Computed values

* Bi1 I1 Te1 (P3m1): hybrid DFT (HSE06) cell volume per atom 41.2 Å³ per atom
* Ru3 Sn7 (Im-3m): OFR2 cell volume per atom 20.5 Å³ per atom [measured: volume = 20.46 Å³/atom (293 K, diffraction)]